r2SCAN meta-GGA gives IrRhBa2N2 in Pmmm, No. 47 a wavelength of the reflectance dip of 470 nm and a reflectivity at the bottom of the spectral dip of 33 %.

r2SCAN meta-GGA predicts that BaCaLa2Ir in P4/mmm has an interband imaginary permittivity ε″ at 3 eV of 8.5 and an interband imaginary permittivity ε″ at 5 eV of 4.0.

r2SCAN meta-GGA gives AlRh3Sc2 in P4/mmm, No. 123 a Sc 3d projected DOS at the Fermi level (states/eV per Sc atom) of 0.16, a Rh 4d projected DOS at the Fermi level (states/eV per Rh atom) of 0.25 and an Al 3p projected DOS at the Fermi level (states/eV per Al atom) of 0.24.

r2SCAN meta-GGA gives AuFe4Ti5 in P4/mmm, No. 123 an atomic volume of 14.2 Å³/atom.

r2SCAN+rVV10 gives AgF2 (silver difluoride) in Cmce, No. 64 an energy separation to the next valence band of the same spin of 0.65 eV.

r2SCAN meta-GGA predicts that Ca2Rh2AsP in Pmc21 has a shear modulus G of 38.0 GPa, an E of 100 GPa, a Poisson ratio of 0.32, a volumetric mass density of 5.41 g/cm³, a K of 85.3 GPa and an AU of 0.50.

r2SCAN meta-GGA predicts that Rh5PtSe8 in F-43m, No. 216 has a heat of formation of -0.44 eV per atom.

When K2SiF6 (P63mc) is measured, the volume is 14.16 Å³/atom (diffraction). r2SCAN meta-GGA predicts that hexagonal potassium silicofluoride has an atomic volume of 13.8 Å³/atom.

r2SCAN meta-GGA gives FeZr2P2 in C2/m, No. 12 a mean net atomic charge of Zr from Bader analysis of 1.66 e, a mean net atomic charge of Fe from Bader analysis of -0.24 e and a mean net atomic charge of P from Bader analysis of -1.54 e.

r2SCAN meta-GGA predicts that GaHg2CuS4 in I-4, No. 82 has a dE_g/dP of 46.4 meV/GPa, a theoretical V(dE_g/dV) of -3.25 eV, a theoretical aV (lowest direct gap) of -3.25 eV and a K of 70.0 GPa.

r2SCAN shifted to the HSE06 gap gives Rb2Co2RhS4 in Fmmm a static index of refraction (electronic only) of 2.70, an electronic dielectric constant of 7.28, an index of refraction n for 589 nm light of 2.45, a birefringence Δn at long wavelengths of 0.633, a 589 nm birefringence of 1.070 and a direct optical absorption onset E_onset at 1 μm⁻¹ of 1.63 eV.

r2SCAN meta-GGA predicts that UPuFeRu in F-43m has a net magnetization of 0.46 T and a spin polarization ratio at the Fermi level of 36 %.